Task: estimate the DFT (r2SCAN) result for Ru6ReSc4As6 (space group Im-3m).
Answer: volume per atom 15.7 Å³ per atom

Task: estimate the r²SCAN+rVV10 result for L21 AlCrCo2.
Answer: volume per atom 11.3 Å³ per atom

Task: estimate the DFT (r2SCAN) result for Ir5CeSi2 (space group Immm).
Answer: volume per atom 15.9 Å³ per atom

Task: estimate the DFT (r2SCAN) result for NaSiB3 (space group R-3m).
Answer: volume per atom 11.8 Å³ per atom

Q: What does DFT (r2SCAN) give for AuGd (space group Pnma)?
A: The volume per atom is 24.5 Å³ per atom.
When AuGd (Pm-3m) is measured, the volume is 23.19 Å³/atom (diffraction).

Task: estimate the DFT (r2SCAN) result for Li3TeS3Br (space group R3m).
Answer: volume per atom 23.8 Å³ per atom

Task: estimate the DFT (r2SCAN) result for Co2MnScC (space group P4/mmm).
Answer: volume per atom 12.6 Å³ per atom

Task: estimate the DFT (r2SCAN) result for gamma-LiIO3.
Answer: volume per atom 14.2 Å³ per atom
In the lab, it shows a volume of 14.56 Å³/atom (diffraction).

Q: What does r²SCAN+rVV10 give for BeNi2BaGe (space group Pnma)?
A: The volume per atom is 19.3 Å³ per atom.

Task: estimate the DFT-PBE result for pyrite-type NiP2.
Answer: volume per atom 13.6 Å³ per atom
In experiments on NiP2 (C2/c), the volume is 14.50 Å³/atom (diffraction).

Task: estimate the hybrid DFT (HSE06) result for LiCd2InS4 (space group Cm).
Answer: volume per atom 24.3 Å³ per atom

Q: What does r²SCAN+rVV10 give for Pb4CuRb3 (space group Pmmn)?
A: The volume per atom is 38.9 Å³ per atom.

Task: estimate the DFT (r2SCAN) result for GaAlTe2 (space group Pmn21).
Answer: volume per atom 33.0 Å³ per atom

Task: estimate the DFT-PBE result for Tl2NiMnO6 (space group Fm-3m).
Answer: volume per atom 11.2 Å³ per atom

Task: estimate the HSE06+D3 result for BiB3S6 (space group R3).
Answer: volume per atom 21.0 Å³ per atom

Q: What does HSEsol give for wurtzite AlAs (space group P6_3mc)?
A: The volume per atom is 22.6 Å³ per atom.
As measured, AlAs (F-43m) has a volume of 22.67 Å³/atom (diffraction).

Q: What does DFT (r2SCAN) give for RbBF4 (space group P42/nmc)?
A: The volume per atom is 15.7 Å³ per atom.
Experimentally, RbBF4 (Pnma) has a volume of 15.61 Å³/atom (diffraction).

Q: What does DFT (r2SCAN) give for FeMoP2 (space group P6_3/mmc)?
A: The volume per atom is 13.4 Å³ per atom.

Q: What does DFT (r2SCAN) give for TlPbLaSe6 (space group I4cm)?
A: The volume per atom is 28.7 Å³ per atom.

Task: estimate the r²SCAN+rVV10 result for ordered CuTe0.5S1.5 (space group P31m).
Answer: volume per atom 23.6 Å³ per atom

Task: estimate the DFT-PBE result for Sc3SiN (space group Pm-3m).
Answer: volume per atom 16.4 Å³ per atom

Task: estimate the r²SCAN+U result for pseudobrookite Ti2CoO5.
Answer: volume per atom 11.5 Å³ per atom

Task: estimate the DFT (r2SCAN) result for NiSc (space group Pnma).
Answer: volume per atom 16.3 Å³ per atom
Experiment gives NiSc (Pm-3m) a volume of 15.94 Å³/atom (diffraction).

Task: estimate the DFT (r2SCAN) result for Sn3Mn5Ca2 (space group I4/mmm).
Answer: volume per atom 21.8 Å³ per atom